Calculated properties

Compound  Space group  experiment  Method  Volume per atom [A^3/atom]
HfOS  R-3m  -  r2SCAN+rVV10  16.5
tetragonal Ba4Sr4PbFe4Sn2O16Cl6  P-4m2  -  r2SCAN+U  17.4
tetragonal HgZn2Be7Te10  P-4m2  -  r2SCAN+rVV10  24.7
hexagonal CrMoSe2S2  P-6m2  -  r2SCAN+rVV10  19.0
Bi3Po2Te2  R-3m  -  r2SCAN+D4  35.5
YB2C2  Pbam  -  PBEsol  10.3
BaLaGaO4  P212121  volume = 15.42 Å³/atom (diffraction)  r2SCAN  15.4
hexagonal BaLa4Si3O13  P63  -  r2SCAN  14.5